1. BeHgS<sub>2</sub> (P3m1, No. 156): PBEsol formation energy from the elements -0.5 eV per atom
2. Sc2AlN3 (I4/mmm): PBEsol formation energy from the elements -1.7 eV per atom
3. M'-YTaO4 (P2/c): PBEsol formation energy from the elements -3.4 eV per atom [lab value: formation enthalpy = -2067 kJ/mol (M' monoclinic, powder, 298 K, oxide melt solution calorimetry with literature oxide enthalpies)]
4. VRuN (P4/nmm, No. 129): PBEsol formation energy from the elements -0.7 eV per atom
5. CdGeO<sub>3</sub> ilmenite: PBEsol formation energy from the elements -1.5 eV per atom
6. In2GaP3 (I-4m2): PBEsol formation energy from the elements -0.2 eV per atom
7. Sn<sub>2</sub>GeSi (P-4m2, No. 115): LDA formation energy from the elements 0.1 eV per atom
8. Li<sub>8</sub>I<sub>7</sub>Cl (Fm-3m, No. 225): PBEsol formation energy from the elements -1.4 eV per atom